crystal & space group & system & method & remark & result & lab value \\
\hline
rosiaite-type SrSb$_{2}$O$_{6}$ & - & - & DFT-PBEsol & - & cell volume per atom 14.6 Å³ per atom & volume = 14.35 Å³/atom (294 K, diffraction) \\
Ti$_{2}$VIr$_{2}$CuGa$_{2}$ & P-4m2 & - & MACE-MPA-0 (machine-learned potential) & - & c$_{44}$ 101.8 GPa; Poisson's ratio from the Hill-averaged bulk and shear moduli 0.330; polycrystalline longitudinal elastic wave velocity v$_{l}$ 5.178 km s⁻¹; speed of sound (shear waves, polycrystal) 2.608 km s⁻¹; elastic Debye temperature θ$_{D}$ 358.5 K & - \\
TiTa$_{5}$Pt$_{2}$ & P-4m2 & - & MACE-MPA-0 (machine-learned potential) & - & lowest zone-centre optic mode frequency (negative when imaginary) 77.68 cm-1 & - \\
HfSn$_{2}$ & Cmcm & -0.75% biaxial strain in the (001) plane & DFT-PBEsol & - & DOS within ~0.2 eV of E$_{F}$ 0.369 states/eV per atom; strain energy 0.900 meV per atom; avg. in-plane stress (+ = tension) -0.942 GPa & - \\
alpha′-Ag$_{3}$In & Pm-3m & -1% uniaxial strain along [111] & HISS & doubtful: the k-mesh, or the interpolation on it, may be too coarse & lowest zone-centre optic mode frequency (negative when imaginary) 95.79 cm-1 & - \\
RhPd & I4$_{1}$/amd & - & PET-OMat-S (machine-learned potential) & - & cell volume per atom 14.6 Å³ per atom & - \\
BaSr2Tl3S3Cl3 & Cm & - & PET-OMAD-S (machine-learned potential) & - & cell volume per atom 30.9 Å³ per atom & - \\
Ti$_{4}$Ni$_{4}$In$_{2}$BiSb & I-4 & -0.5% biaxial strain in the (001) plane & DFT-r2SCAN & - & lowest zone-centre optic mode frequency (negative when imaginary) 91.03 cm-1 & - \\
In$_{7}$AsSb$_{6}$ & R3m & - & DFT-PBEsol & - & c$_{33}$ 81.64 GPa; c$_{44}$ 18.72 GPa; Poisson's ratio from the Hill-averaged bulk and shear moduli 0.295; empirically estimated Vickers hardness 3.168 GPa; polycrystalline longitudinal elastic wave velocity v$_{l}$ 3.570 km s⁻¹; speed of sound (shear waves, polycrystal) 1.924 km s⁻¹ & - \\
zircon (ZrSiO$_{4}$) & - & +4.5% biaxial strain in the (110) plane & DFT-r2SCAN & - & static k value 15.1 & unstrained ZrSiO4 (zircon, I41/amd): static permittivity = 12.5 \\
HgCd$_{3}$STe$_{3}$ & R3m & - & DFT-r2SCAN & - & cell volume per atom 32.7 Å³ per atom & - \\
AgMnInS3 & P1 & +2% biaxial strain in the (001) plane & Hartree-Fock & - & theoretical energy gap 7.94 eV & - \\
PbSi$_{3}$ & C2/m & - & DFT-PBEsol & - & DOS within ~0.4 eV of E$_{F}$ 0.164 states/eV per atom & - \\
ZrCoNi$_{4}$ & F-43m & at 2.5 GPa & HSE12s & doubtful: the run may have ended in a false, metastable or unconverged electronic or spin state & cell volume per atom 12.6 Å³ per atom & - \\
MgAcSnBr & R-3m & - & RS-DDH & - & theoretical energy gap 1.14 eV & - \\
CdHgZn$_{2}$TeSe$_{3}$ & Cm & - & PBE0 & - & speed of sound (shear waves, polycrystal) 1.845 km s⁻¹; elastic Debye temperature θ$_{D}$ 204.2 K & - \\
CuAu-ordered AlGaN$_{2}$ & P-4m2 & - & DFT-PBEsol & without LO-TO splitting & ω$_{max}$(Γ) 687 cm-1 & - \\
CdZn$_{3}$Te$_{4}$ & P-4m2 & +1.6% biaxial strain in the (001) plane, other dimensions held & DFT-PBEsol & without LO-TO splitting & ω$_{max}$(Γ) 184 cm-1 & - \\
OsRuFe$_{2}$P$_{8}$ & C2/m & +2% uniaxial strain along [001] & DFT-HSE06 & - & theoretical energy gap 1.32 eV & - \\
CaAgPO$_{4}$ & I-4 & - & AM05 & - & electron effective mass m* 0.58 m₀ & - \\
SrZn3O4 & Pm-3m & - & AM05 & - & B$_{0}$ 137 GPa & - \\
CdZn2SeTe2 & P2 & - & DFT-r2SCAN & - & cell volume per atom 25.8 Å³ per atom & - \\
Al$_{2}$Tl$_{2}$TeSe$_{3}$ & P3m1 & - & HSEsol & without LO-TO splitting & ω$_{max}$(Γ) 361 cm-1 & - \\
BaSrAg$_{2}$P$_{2}$ & P-3m1 & - & N12 & - & theoretical energy gap 0.25 eV & - \\
Cs2CdSeS & Ima2 & - & MACE-MPA-0 (machine-learned potential) & - & B$_{0}$ 19 GPa & - \\
MgRuSi$_{2}$O$_{6}$ & C2/m & - & DFT-r2SCAN & - & lowest zone-centre optic mode frequency (negative when imaginary) -126.9 cm-1 & - \\
SrCO$_{3}$ & Imm2 & - & DFT-HSE06 & doubtful: two programs disagree under PBEsol & theoretical energy gap 6.31 eV & - \\
NiSe$_{2}$ & P-3m1 & -1.2% biaxial strain in the (0001) plane & HSE06+D3(BJ) & without LO-TO splitting & ω$_{max}$(Γ) 308 cm-1 & - \\
La2BCl & R-3m & - & LDA (VWN) & - & theoretical energy gap 0.00 eV & - \\
cubic ZnO$_{2}$ & - & -3% biaxial strain in the (001) plane & AM05 & - & strain energy 15.88 meV per atom; avg. in-plane stress (+ = tension) -9.272 GPa & - \\
Ca$_{2}$CuO$_{2}$Cl & R-3m & - & PET-OMAD-S+D3(BJ) (machine-learned potential) & without LO-TO splitting & ω$_{max}$(Γ) 657 cm-1 & - \\
layered LiNbO$_{2}$ & - & +2% biaxial strain in the (10-10) plane, other dimensions held & PBEsol+DMFT & - & theoretical energy gap 1.66 eV & - \\